Calculated properties

crystal & symmetry & system & method & result & experiment \\
\hline
Nb2As & I4/mmm & - & DFT (PBEsol) & average DOS within approximately ±0.2 eV of the Fermi level 0.708 states/eV per atom & - \\
ordered Hf1.5Ti0.5Pd & P4mm & - & MACE-MPA-0 (machine-learned potential) & atomic volume 18.7 Å³ per atom & - \\
TaTiSi2As2 & P4mm & - & HISS & theoretical bandgap energy 0.00 eV & - \\
RhNiAl2 & Fm-3m & - & PBEsol+DMFT & maximum PM-phase persistent d-shell moment 0.103 μ_B; maximum short-time (τ = 0) d-shell moment 1.088 μ_B; mass enhancement m*/m 1.185 & - \\
TaRh2Ni & P4/mmm & - & r2SCAN meta-GGA & ρ0λ within the basal plane 9.455 10⁻¹⁶ Ω m²; bulk resistivity × MFP, c direction 11.67 10⁻¹⁶ Ω m² & - \\
Rb2CrCl4 & I4/mmm & - & r2SCAN meta-GGA & unit cell dimension a 5.036 Å; c lattice constant 15.92 Å; theoretical density 2.999 g/cm3; mean NN distance 2.706 Å & a = 5.142, c = 15.769 Å (diffraction); Rb2CrCl4 (phase not stated): density 2.91 g/cm³ \\
Cd5MgS5Se & P3m1 & - & DFT (PBEsol) & atomic volume 24.9 Å³ per atom & - \\
Ca2PtAu & P4/mmm & - & PET-OMat-S (machine-learned potential) & atomic volume 22.8 Å³ per atom & - \\
beta-Sn & I41/amd & +1% uniaxial strain along [001], other dimensions held & HSE06 hybrid DFT & average DOS within approximately ±0.2 eV of the Fermi level 0.417 states/eV per atom; average Fermi velocity 14.25 10⁵ m/s; elastic strain energy 0.764 meV/atom; σ_uniaxial (tensile > 0) 0.965 GPa & - \\
rhombohedral KNbO3 & R3m & -2% biaxial strain in the (0001) plane & r2SCANh & theoretical bandgap energy 3.37 eV & - \\
Pd3PtS4 & Fmmm & - & r2SCAN meta-GGA & theoretical density 7.095 g/cm3; mean NN distance 2.324 Å; unit cell dimension a 6.990 Å; lattice parameter b 6.992 Å; c lattice constant 12.31 Å; average nearest-neighbor distance around Pt (CN = 4) 2.320 Å & - \\
TiCoAl & I4mm & -1.5% uniaxial strain along [001] & HSE06 hybrid DFT & atomic volume 13.2 Å³ per atom & - \\
Si3C & C2/m & +1.5% biaxial strain in the (001) plane & PET-OMat-S (machine-learned potential) & atomic volume 15.4 Å³ per atom & - \\
AuCu5 & P-62m & - & HISS+SOC & atomic volume 13.0 Å³ per atom & - \\
ordered K0.25Rb0.75ClF & Amm2 & - & DFT (PBEsol) & formation enthalpy -1.87 eV/atom & - \\
gamma′-GaSe & - & - & rev-vdW-DF2 & atomic volume 25.0 Å³ per atom & GaSe (P63/mmc): volume 24.13 Å³/atom (diffraction) \\
Hf2SnSSe5 & Cm & - & PET-OMat-S+D3(BJ) (machine-learned potential) & bulk elastic modulus 34 GPa & - \\
Ba2BiNbO6 & R-3 & -1% biaxial strain in the (0001) plane & r2SCAN meta-GGA & (0001) out-of-plane strain 1.078 % & - \\
Bi2O2Se & I4/mmm & - & PBE0 & theoretical min. direct gap 2.825 eV & - \\
AlSb & P42/mnm & -0.5% uniaxial strain along [110] & r2SCAN meta-GGA & atomic volume 31.0 Å³ per atom & unstrained AlSb (F-43m): volume 28.86 Å³/atom (diffraction) \\
KRbHgTe & F-43m & - & WC & average electron effective mass 0.35 mₑ & - \\
ordered Mg0.5Cd0.25Zn0.25Se & I-42m & - & PET-OMAD-S+D3(BJ) (machine-learned potential) & softest optical mode frequency at q = 0 (negative if unstable) 48.33 cm-1; mean κ_lat (T = 300 K) 4.403 W m-1 K-1; lattice contribution to the thermal conductivity normal to the c axis at 300 K 4.744 W m-1 K-1; lattice thermal conductivity in the c direction at 300 K 3.721 W m-1 K-1; direction-averaged lattice contribution to the thermal conductivity at 300 K with every element isotopically pure 4.506 W m-1 K-1 & - \\
CdBiO2Cl & P21/m & - & r2SCAN meta-GGA & softest optical mode frequency at q = 0 (negative if unstable) 67.67 cm-1; orientationally averaged electronic relative permittivity εr,∞ 4.382; static refractive index n(0) averaged over directions 2.093 & - \\
Mg2RuGa3 & R-3m & -1% biaxial strain in the (0001) plane & HSE06 hybrid DFT & average DOS within approximately ±0.2 eV of the Fermi level 0.274 states/eV per atom; elastic strain energy 1.821 meV/atom; average of the two in-plane principal stresses (tension taken as positive) -1.879 GPa & - \\